DFT results

Crystal, Symmetry, lab value, Functional, Result
LiGaW2O8, #13, -, r2SCAN shifted to the HSE06 gap, n∞ 2.15; high-frequency relative permittivity 4.63; real part of the complex refractive index at 589 nm 2.21; birefringence Δn at long wavelengths 0.094; optical anisotropy Δn (589 nm) 0.103; Abbe number Vd 28
AgScF4, P21/c, -, r2SCAN shifted to the HSE06 gap, n∞ 1.58; high-frequency relative permittivity 2.50; real part of the complex refractive index at 589 nm 1.59; birefringence Δn at long wavelengths 0.055; optical anisotropy Δn (589 nm) 0.059; Abbe number Vd 57
GeO2, #141, "GeO2 (P42/mnm): electronic permittivity = 4.1 (in the basal plane); GeO2 (amorphous): refractive index = 1.6; GeO2 (hexagonal, P3121): size of the birefringence = 0.04", r2SCAN shifted to the HSE06 gap, n∞ 1.85; high-frequency relative permittivity 3.42; real part of the complex refractive index at 589 nm 1.87; birefringence Δn at long wavelengths 0.041; optical anisotropy Δn (589 nm) 0.041; Abbe number Vd 54
GaSbO4, #109, -, r2SCAN shifted to the HSE06 gap, n∞ 1.94; high-frequency relative permittivity 3.76; real part of the complex refractive index at 589 nm 1.97; birefringence Δn at long wavelengths 0.086; optical anisotropy Δn (589 nm) 0.083; Abbe number Vd 34
NdTa3O9, #11, -, r2SCAN shifted to the HSE06 gap, n∞ 2.12; high-frequency relative permittivity 4.50; real part of the complex refractive index at 589 nm 2.17; birefringence Δn at long wavelengths 0.098; optical anisotropy Δn (589 nm) 0.112; Abbe number Vd 30
BaZnSi3O8, P-1, -, r2SCAN shifted to the HSE06 gap, n∞ 1.59; high-frequency relative permittivity 2.53; real part of the complex refractive index at 589 nm 1.60; birefringence Δn at long wavelengths 0.018; optical anisotropy Δn (589 nm) 0.019; Abbe number Vd 70
Rb3Tl3MnCl8, R-3m, -, r2SCAN+U+rVV10 shifted to the HSE06 gap, n∞ 1.74; high-frequency relative permittivity 3.02; real part of the complex refractive index at 589 nm 1.78; birefringence Δn at long wavelengths 0.027; optical anisotropy Δn (589 nm) 0.031; Abbe number Vd 28
C7H11ClN2OS, C2, -, r2SCAN+rVV10 shifted to the HSE06 gap, n∞ 1.71; high-frequency relative permittivity 2.91; real part of the complex refractive index at 589 nm 1.74; birefringence Δn at long wavelengths 0.218; optical anisotropy Δn (589 nm) 0.247; Abbe number Vd 32
ordered BaTe0.25Se0.75, #47, -, r2SCAN+rVV10 shifted to the HSE06 gap, n∞ 2.23; high-frequency relative permittivity 4.99; real part of the complex refractive index at 589 nm 2.39; birefringence Δn at long wavelengths 0.002; optical anisotropy Δn (589 nm) 0.007; direct absorption edge (α = 1 μm⁻¹) 2.80 eV
Tb2HfS5, Pnma, -, r2SCAN shifted to the HSE06 gap, n∞ 2.77; high-frequency relative permittivity 7.67; real part of the complex refractive index at 589 nm 2.99; birefringence Δn at long wavelengths 0.054; optical anisotropy Δn (589 nm) 0.071; direct absorption edge (α = 1 μm⁻¹) 2.51 eV
C20H22Ag2F12O4S4, #2, -, r2SCAN+rVV10 shifted to the HSE06 gap, n∞ 1.68; high-frequency relative permittivity 2.83; real part of the complex refractive index at 589 nm 1.72; birefringence Δn at long wavelengths 0.117; optical anisotropy Δn (589 nm) 0.148; Abbe number Vd 26
C14H14F2N2NiO10S2, #2, -, r2SCAN+rVV10 shifted to the HSE06 gap, n∞ 1.74; high-frequency relative permittivity 3.02; real part of the complex refractive index at 589 nm 1.77; birefringence Δn at long wavelengths 0.319; optical anisotropy Δn (589 nm) 0.352; Abbe number Vd 30